Calculated properties

| Crystal | Space group | Theory | Calculated VBM–CBM gap [eV] | experiment |
|---|---|---|---|---|
| SnHgTl2Te4 | I-42m | G0W0 with spin-orbit coupling | 0.6 | - |
| Zn3Be3P4 | Pmm2 | HSE06 | 1.3 | - |
| ZnAgAs | F-43m | r²SCAN+rVV10 | 0.0 | - |
| Sc2MgS4 | Cm | HSE06 | 1.6 | Sc2MgS4 (Fd-3m): band gap 3.0 eV (powder, 300 K, optical) |
| In2TeS5 | P1 | r²SCAN+rVV10 | 1.3 | - |
| In2Ag5La | P4/mmm | r2SCAN | 0.0 | - |
| Al2WAs4 | Pmn2_1 | r²SCAN+rVV10 | 0.0 | - |
| full-Heusler PbPd2Sc | - | r2SCAN | 0.0 | - |
| In3GdO6 | Pc | r2SCAN | 1.2 | - |
| NbFeAgLiO5 | Cmc2_1 | HSE06 | 2.8 | - |
| Ca14Li6P6SI14 | P-3 | r2SCAN | 2.3 | - |
| TlRb7Ge7SiTe12 | R3 | HSE06 | 2.1 | - |